- Yb<sub>2</sub>Eu<sub>2</sub>Bi<sub>2</sub>O [I4/mmm], +4.5% equibiaxial strain in (001): GGA-PBEsol cell volume per atom 27.4 Å^3/atom
- MgHg<sub>3</sub>Te<sub>4</sub> [P-43m]: r²SCAN ν<sub>VRH</sub> 0.344, v<sub>L</sub> (polycrystal) 2.928 km/s, transverse acoustic velocity v<sub>T</sub> in polycrystalline form 1.429 km/s, Debye temperature from elastic constants 146.0 K
- ZrTa<sub>2</sub>Ti<sub>3</sub>Ge<sub>2</sub>Si [Amm2]: r²SCAN-L (remark: doubtful: it includes the strain energy of another functional's geometry) ΔE<sub>f</sub> -0.61 eV/atom
- C<sub>30</sub>H<sub>12</sub>O<sub>4</sub> [P-1]: HSE06+D3 calculated bandgap 2.15 eV; vs measured: C30H12O4 (P-1): optical gap 2.2 eV (film, UV-vis absorption onset)
- TiVB<sub>2</sub> [Amm2]: r²SCAN ΔE<sub>f</sub> -0.89 eV/atom
- Co2Pt3Ni2 [I4mm]: r²SCAN calculated bandgap 0.00 eV
- tetragonal perovskite strontium hafnium oxide: mBJ calculated bandgap 5.60 eV; vs measured: SrHfO3 (cubic perovskite, Pm-3m): band gap 6.1 eV
- NiPd<sub>5</sub>Si<sub>3</sub> [I-4m2]: r²SCAN+rVV10 DOS within ~0.2 eV of E<sub>F</sub> 0.445 states/eV per atom
- Pd<sub>6</sub>Ag<sub>2</sub>B [Fm-3m]: MACE-MPA-0 (machine-learned potential) Voigt–Reuss–Hill shear modulus 43.33 GPa, modulus of elasticity (Hill average) 116.7 GPa, second-order elastic constant C<sub>11</sub> 167.7 GPa, second-order elastic constant C<sub>12</sub> 105.8 GPa, second-order elastic constant C<sub>44</sub> 54.35 GPa, ν<sub>VRH</sub> 0.346
- barium zirconium oxide [I4/mcm]: r²SCAN photon energy at which the absorption coefficient reaches 10 μm⁻¹ 4.606 eV, reflectance R at λ = 589 nm 13.62 %, refractive index at a wavelength of 589 nm 2.170, extinction coefficient k at 589 nm 0.000, refractive index at a wavelength of 193 nm 2.627, extinction coefficient k at 193 nm 0.974
- Ca<sub>2</sub>RuAuO<sub>6</sub> [R3]: GGA-PBEsol highest spin magnetic moment among all atomic sites 1.064 Bohr magnetons
- Hf<sub>6</sub>SnSi [Pm-3]: HSE06 DOS within ~0.2 eV of E<sub>F</sub> 0.930 states/eV per atom, Voigt–Reuss–Hill shear modulus 47.22 GPa, modulus of elasticity (Hill average) 125.0 GPa, second-order elastic constant C<sub>11</sub> 234.8 GPa, second-order elastic constant C<sub>12</sub> 59.44 GPa, second-order elastic constant C<sub>44</sub> 30.39 GPa